Calculated properties

In experiments on Po (Pm-3m), the volume is 37.43 Å³/atom (283 K, diffraction). Calculations on simple cubic polonium with DFT-r2SCAN yield an average volume per atom of 37.1 Å³ per atom.
Calculations on Ta4Ru3RhGa2Al2 (space group Imm2, no. 44) with DFT-r2SCAN yield an average volume per atom of 15.1 Å³ per atom.